Calculated properties

At the DFT-PBEsol level, As6Ga5In (P31m) (-1.5% uniaxial strain along [11-20]) shows a calculated band gap of 0.16 eV.
At the PET-OMat-S (machine-learned potential) level, Co4NbRh (F-43m) (remark: without LO-TO splitting) shows a highest zone-center phonon frequency of 357 cm-1.
According to PET-OMat-S (machine-learned potential), CaPt3Si (I4mm) has a shear modulus (Hill average) of 51.66 GPa, a Young's modulus (Hill average) of 137.5 GPa, an elastic constant C11 of 180.5 GPa, an elastic constant C12 of 107.5 GPa, an elastic constant C13 of 103.2 GPa and an elastic constant C33 of 237.1 GPa.
According to CHGNet 0.3.0 (machine-learned potential), RuB2 (Pmmn) (+0.5% biaxial strain in the (010) plane) has a volume of 9.2 Å³/atom. In experiments on unstrained RuB2 (Pmmn), the volume is 8.97 Å³/atom (diffraction).